Calculated properties

In experiments on NiGd (Cmcm), a = 3.764, b = 10.329, c = 4.242 Å (diffraction, on the paper's own axes). In experiments on unstrained NiGd (CrB type, Cmcm), the density is 8705 kg/m³ (polycrystal). Within PBE, NiGd [#63] (uniaxially strained by -2.4% along [001]) is found to have a unit-cell edge length a of 3.804 Å, a lattice parameter b of 10.52 Å, a cell parameter along the c axis of 4.119 Å, a crystal density of 8.700 g/cm3, a ⟨d$_{NN}$⟩ of 2.724 Å and a min. Gd–1NN distance of 2.891 Å.

Within PBE, NiPtAsI [P3m1] (at 8 GPa) is found to have a unit-cell edge length a of 3.846 Å, a cell parameter along the c axis of 5.710 Å, a crystal density of 10.34 g/cm3, a ⟨d$_{NN}$⟩ of 2.540 Å, a min. I–1NN distance of 2.602 Å and a distance from iodine to the furthest atom in its first coordination sphere of 2.602 Å.

When CoSi (P213) is measured, a = 4.438 Å (B20 (FeSi type)) and the density is 6.5 g/cm³ (B20). B20 cobalt monosilicide was studied in r2SCAN, where its unit-cell edge length a equals 4.383 Å, its crystal density equals 6.864 g/cm3, its ⟨d$_{NN}$⟩ equals 2.293 Å, its min. Si–1NN distance equals 2.293 Å and its distance from silicon to the furthest atom in its first coordination sphere equals 2.712 Å.

CoPO4 [Pnma] was studied in PBE+U, where its unit-cell edge length a equals 9.669 Å, its lattice parameter b equals 5.953 Å and its cell parameter along the c axis equals 4.863 Å.

Measurements on CoFe (phase not stated) find a density of 8.3 g/cm³ (Permendur, nominal 50% Co). Within PBEsol, CoFe [P21/m] is found to have a unit-cell edge length a of 2.427 Å, a lattice parameter b of 3.946 Å, a cell parameter along the c axis of 4.624 Å, a crystal density of 8.751 g/cm3, a ⟨d$_{NN}$⟩ of 2.392 Å and a lattice parameter β (conventional cell) of 100.4 degrees.

Within PBE+U, cobalt indate (CoIn$_{2}$O$_{4}$) [#227] is found to have a unit-cell edge length a of 9.052 Å.

Within PBE, Mn$_{6}$W$_{6}$B [#227] is found to have a unit-cell edge length a of 11.03 Å.

In the lab, unstrained TiO2 (rutile, P42/mnm) shows a density of 4.26 g/cm³ (white pigment). titania (TiO$_{2}$) [#152] (uniaxially strained by +0.5% along [0001]) was studied in PBE, where its unit-cell edge length a equals 5.739 Å, its cell parameter along the c axis equals 6.351 Å, its crystal density equals 2.196 g/cm3, its ⟨d$_{NN}$⟩ equals 1.821 Å, its min. O–1NN distance equals 1.821 Å and its distance from oxygen to the furthest atom in its first coordination sphere equals 1.821 Å.

Within PBE, Si$_{4}$CGe$_{3}$ [#6] (uniaxially strained by +3.6% along [001]) is found to have a unit-cell edge length a of 6.470 Å, a lattice parameter b of 3.749 Å, a cell parameter along the c axis of 12.80 Å, a crystal density of 3.660 g/cm3, a ⟨d$_{NN}$⟩ of 2.224 Å and a min. C–1NN distance of 1.944 Å.

In the lab, Si3N4 (β, P63/m) at ambient pressure shows a = 7.607, c = 2.91 Å (ceramic, sintered with BeO addition, X-ray diffraction) and a density of 3.198 g/cm³ (powder, X-ray density, X-ray diffraction). β-silicon nitride [#176] (under 9 GPa) was studied in PBEsol, where its unit-cell edge length a equals 7.556 Å, its cell parameter along the c axis equals 2.888 Å, its crystal density equals 3.263 g/cm3, its ⟨d$_{NN}$⟩ equals 1.722 Å, its min. N–1NN distance equals 1.719 Å and its distance from nitrogen to the furthest atom in its first coordination sphere equals 1.728 Å.

Within rev-vdW-DF2, TaWS$_{4}$ [#187] (under 1.5 GPa) is found to have a unit-cell edge length a of 3.231 Å, a cell parameter along the c axis of 12.03 Å, a crystal density of 7.533 g/cm3, a ⟨d$_{NN}$⟩ of 2.440 Å and a mean Ta-site bond distance (CN = 6) of 2.454 Å.

Experiment gives Mo2N (I41/amd) a = 4.204 Å (β, tetragonal) and a density of 9.3 g/cm³ (β, tetragonal). β-dimolybdenum nitride was studied in PBEsol, where its unit-cell edge length a equals 4.211 Å, its cell parameter along the c axis equals 7.947 Å, its crystal density equals 9.707 g/cm3, its ⟨d$_{NN}$⟩ equals 2.071 Å, its min. N–1NN distance equals 2.071 Å and its distance from nitrogen to the furthest atom in its first coordination sphere equals 2.107 Å.

Within PBE, Pb$_{6}$OTe$_{5}$ [#12] is found to have a unit-cell edge length a of 23.50 Å, a lattice parameter b of 4.555 Å, a cell parameter along the c axis of 7.825 Å, a crystal density of 7.926 g/cm3, a ⟨d$_{NN}$⟩ of 2.937 Å and a lattice parameter β (conventional cell) of 108.4 degrees.

InYN$_{2}$ [#8] (+1.2% isotropic strain within the (010) plane) was studied in PBEsol, where its unit-cell edge length a equals 17.44 Å, its lattice parameter b equals 3.372 Å, its cell parameter along the c axis equals 5.916 Å, its crystal density equals 7.045 g/cm3, its ⟨d$_{NN}$⟩ equals 2.350 Å and its min. Y–1NN distance equals 2.360 Å.

Nb$_{3}$Ti$_{5}$ [#6] was studied in LDA, where its unit-cell edge length a equals 5.197 Å, its lattice parameter b equals 2.712 Å, its cell parameter along the c axis equals 9.370 Å, its crystal density equals 6.514 g/cm3, its ⟨d$_{NN}$⟩ equals 2.695 Å and its lattice parameter β (conventional cell) equals 90.48 degrees.

Experimentally, unstrained InSe (P63/mmc) has a = 4, c = 16.62 Å (powder, X-ray diffraction). Experimentally, unstrained InSe (hexagonal, P63/mmc) has a density of 5.55 g/cm³. Within PBE+D3(BJ), β-indium monoselenide (-3% isotropic strain within the (0001) plane) is found to have a unit-cell edge length a of 3.912 Å, a cell parameter along the c axis of 17.07 Å, a crystal density of 5.688 g/cm3, a ⟨d$_{NN}$⟩ of 2.635 Å, a min. In–1NN distance of 2.635 Å and a distance from indium to the furthest atom in its first coordination sphere of 2.786 Å.

As measured, unstrained Bi2Te3 (tetradymite, R-3m) has a density of 7.7 g/cm³. As measured, unstrained Bi2Te3 (trigonal, R-3m) has a = 4.376, c = 30.39 Å. Within PBE+D3(BJ), bismuth(III) telluride (Bi$_{2}$Te$_{3}$) [#166] (+2% isotropic strain within the (0001) plane) is found to have a unit-cell edge length a of 4.466 Å, a cell parameter along the c axis of 29.53 Å, a crystal density of 7.822 g/cm3, a ⟨d$_{NN}$⟩ of 3.117 Å, a min. Te–1NN distance of 3.084 Å and a distance from tellurium to the furthest atom in its first coordination sphere of 3.252 Å.

Ce3ZrO8 [C2/m] (+1.5% biaxial strain in the (100) plane) was studied in PBEsol, where its unit-cell edge length a equals 12.23 Å, its lattice parameter b equals 3.829 Å, its cell parameter along the c axis equals 6.610 Å, its crystal density equals 6.974 g/cm3, its ⟨d$_{NN}$⟩ equals 2.241 Å and its min. O–1NN distance equals 2.187 Å.

Within r2SCAN, ScPb2NbO6 [Amm2] (-0.5% biaxial strain in the (001) plane) is found to have a unit-cell edge length a of 8.023 Å, a lattice parameter b of 5.812 Å, a cell parameter along the c axis of 5.969 Å, a crystal density of 7.735 g/cm3, a ⟨d$_{NN}$⟩ of 2.032 Å and a min. O–1NN distance of 1.857 Å.

Within PBEsol, Co$_{3}$Ti$_{3}$Ge$_{2}$Si [#189] is found to have a unit-cell edge length a of 6.078 Å, a cell parameter along the c axis of 3.657 Å, a crystal density of 7.007 g/cm3 and a ⟨d$_{NN}$⟩ of 2.420 Å.

Fe$_{2}$Si$_{5}$ [#123] (-3% isotropic strain within the (001) plane) was studied in PBE, where its unit-cell edge length a equals 2.603 Å, its cell parameter along the c axis equals 26.05 Å, its crystal density equals 4.746 g/cm3, its ⟨d$_{NN}$⟩ equals 2.346 Å, its min. Fe–1NN distance equals 2.323 Å and its distance from iron to the furthest atom in its first coordination sphere equals 2.603 Å.

Experimentally, ThCr2B6 (Immm) has a = 3.158, b = 6.591, c = 8.364 Å (diffraction, on the paper's own axes). Within r2SCAN, ThCr2B6 [Immm] (-2% uniaxial strain along [001]) is found to have a unit-cell edge length a of 3.114 Å, a lattice parameter b of 6.591 Å, a cell parameter along the c axis of 8.174 Å, a crystal density of 7.934 g/cm3, a ⟨d$_{NN}$⟩ of 1.938 Å and a min. Th–1NN distance of 2.835 Å.

Al$_{2}$GaN$_{3}$ [#71] (-1% isotropic strain within the (001) plane) was studied in PBE, where its unit-cell edge length a equals 2.899 Å, its lattice parameter b equals 4.098 Å, its cell parameter along the c axis equals 8.821 Å, its crystal density equals 5.252 g/cm3, its ⟨d$_{NN}$⟩ equals 2.031 Å and its min. Ga–1NN distance equals 2.049 Å.

Within r2SCAN, MoW$_{4}$N$_{5}$ [#8] (under 4 GPa) is found to have a unit-cell edge length a of 12.53 Å, a lattice parameter b of 2.849 Å, a cell parameter along the c axis of 5.724 Å, a crystal density of 14.77 g/cm3, a ⟨d$_{NN}$⟩ of 2.163 Å and a min. W–1NN distance of 2.136 Å.

Within r2SCAN, Al$_{2}$LuScO$_{6}$ [#14] (under 3 GPa) is found to have a unit-cell edge length a of 8.188 Å, a lattice parameter b of 5.156 Å, a cell parameter along the c axis of 5.172 Å, a crystal density of 5.635 g/cm3, a ⟨d$_{NN}$⟩ of 1.839 Å and a min. Al–1NN distance of 1.728 Å.

When AlV3 (Pm-3n) is measured, a = 4.85 Å (A15). Within PBEsol, A15 AlV$_{3}$ is found to have a unit-cell edge length a of 4.764 Å, a crystal density of 5.522 g/cm3 and a ⟨d$_{NN}$⟩ of 2.452 Å.

IrLaGe [#109] (uniaxially strained by -0.8% along [001]) was studied in r2SCAN, where its unit-cell edge length a equals 4.395 Å, its cell parameter along the c axis equals 14.09 Å, its crystal density equals 9.851 g/cm3, its ⟨d$_{NN}$⟩ equals 2.660 Å, its min. Ir–1NN distance equals 2.445 Å and its distance from iridium to the furthest atom in its first coordination sphere equals 2.452 Å.

When unstrained ZnSiO3 (ilmenite, R-3) is measured, the density is 5.253 g/cm³ (X-ray density, powder X-ray diffraction). Within PBEsol, zinc metasilicate (ZnSiO$_{3}$) [#8] (uniaxially strained by -1% along [001]) is found to have a unit-cell edge length a of 12.07 Å, a lattice parameter b of 2.801 Å, a cell parameter along the c axis of 6.134 Å, a crystal density of 4.728 g/cm3, a ⟨d$_{NN}$⟩ of 1.739 Å and a min. Si–1NN distance of 1.618 Å.

Within PBE, PtZrSi [#216] is found to have a unit-cell edge length a of 6.126 Å, a crystal density of 9.082 g/cm3, a ⟨d$_{NN}$⟩ of 2.653 Å, a min. Si–1NN distance of 2.653 Å and a distance from silicon to the furthest atom in its first coordination sphere of 2.653 Å.

Within PBE+U, Cr$_{3}$NiSrO$_{8}$ [#166] is found to have a unit-cell edge length a of 5.882 Å and a cell parameter along the c axis of 18.09 Å.

Measurements on Pd3Sc (Pm-3m) find a = 3.969 Å (diffraction). L12 Pd$_{3}$Sc [#221] was studied in PBE, where its unit-cell edge length a equals 4.009 Å, its crystal density equals 9.389 g/cm3 and its ⟨d$_{NN}$⟩ equals 2.835 Å.

When CuAsS (Pnma) is measured, a = 11.347, b = 3.753, c = 5.453 Å (298 K, diffraction, on the paper's own axes). When CuAsS (lautite, Pna21) is measured, the density is 4.9 g/cm³. lautite (CuAsS) was studied in r2SCAN, where its unit-cell edge length a equals 11.34 Å, its lattice parameter b equals 3.770 Å, its cell parameter along the c axis equals 5.411 Å, its crystal density equals 4.897 g/cm3 and its ⟨d$_{NN}$⟩ equals 2.270 Å.